Calculated properties

Formula & Symmetry & System & Theory & Cell volume per atom [Å^3/atom] & measured \\
\hline
ZrTaSi & P-62m & - & MACE-MPA-0 (machine-learned potential) & 17.8 & - \\
Hg3GeO4 & P1 & - & optPBE-vdW & 19.0 & - \\
TiMoS2Se2 & P-6m2 & - & r²SCAN+rVV10 & 19.9 & - \\
Li2SiS3 & Cmc2_1 & - & WC & 19.6 & - \\
MgLaAgSi2 & F222 & - & r²SCAN & 20.4 & - \\
Ti6Ga2BC & Fm-3m & - & GGA-PBEsol & 14.4 & - \\
TaVW4Mo2 & P-4m2 & - & PET-MAD-S 1.6 (machine-learned potential) & 15.8 & - \\
CuAu-ordered GaAlN2 & - & pressure: 12 GPa & GGA-PBEsol & 10.3 & - \\
Mg2GeO4 & Imma & +2% uniaxial strain along [001] & HSE & 10.4 & unstrained Mg2GeO4 (Fd-3m): volume = 10.01 Å³/atom (diffraction) \\
CaPd2P4 & I4/mmm & - & PET-OMat-S (machine-learned potential) & 19.2 & - \\
CaInSeS & R3m & - & HSE12s & 24.6 & - \\
chalcopyrite CdGeP2 & I-42d & -0.5% uniaxial strain along [001] & HSE & 22.5 & unstrained CdGeP2 (I-42d): volume = 22.15 Å³/atom (diffraction) \\
Ac2SeSTe & P3m1 & - & GGA-PBEsol & 33.3 & - \\
SnO & Fm-3m & - & GGA-PBEsol & 16.0 & SnO (P4/nmm): volume = 17.46 Å³/atom (diffraction) \\
osbornite (TiN) & - & +2.4% equibiaxial strain in (111) & LAK & 10.1 & unstrained TiN (Fm-3m): volume = 9.51 Å³/atom (diffraction) \\
Sc4O4I3Br & Cm & - & HSE06+D3(BJ) & 20.7 & - \\
BaIrPdO6 & P312 & -1.6% equibiaxial strain in (0001) & r²SCAN & 14.9 & - \\
MnFe3Au2C2 & Pm & - & GGA-PBEsol & 11.3 & - \\
Rb2YScSe4 & P2/m & +1.2% [001] uniaxial strain & GGA-PBEsol & 28.3 & - \\
NaGaO2 & I-42d & - & DFT-LDA & 12.4 & NaGaO2 (Pna21): volume = 13.12 Å³/atom (diffraction) \\
Mg2HgZnSeTe3 & Cm & - & GGA-PBEsol & 30.5 & - \\
MnP-type PtGe & - & +0.75% equibiaxial strain in (100) & r²SCAN+SOC & 16.5 & unstrained PtGe (Pnma): volume = 16.08 Å³/atom (diffraction) \\
BeZnSe2 & P-4m2 & -1% [001] uniaxial strain & CHGNet 0.3.0 (machine-learned potential) & 20.0 & - \\
ScCuTe2 & P-42_1m & - & HSE & 25.2 & - \\
Ir3Ge & I4/mcm & - & PET-OMAD-S (machine-learned potential) & 14.1 & - \\
Mg2Cd2ZnS5 & Cm & - & PBE0+SOC & 23.1 & - \\
TiTe2S & P2_1/m & - & HSE06+D3(BJ) & 21.4 & - \\
rhombohedral LaFeO3 & - & - & r²SCAN & 12.2 & LaFeO3 (Pnma): volume = 12.14 Å³/atom (275 K, diffraction) \\
Sc2PbSnO6 & R3 & +3% biaxial strain in the (0001) plane & r²SCAN & 13.5 & - \\
SrTiO3 & Imma & - & r²SCAN & 11.9 & SrTiO3 (Pm-3m): volume = 11.91 Å³/atom (diffraction) \\
CV2 & P-3m1 & -2.4% uniaxial strain along [11-20] & rVV10 & 10.9 & unstrained CV2 (Pbcn): volume = 10.99 Å³/atom (diffraction) \\
In3Al2N5 & I-4m2 & - & r²SCAN & 13.3 & - \\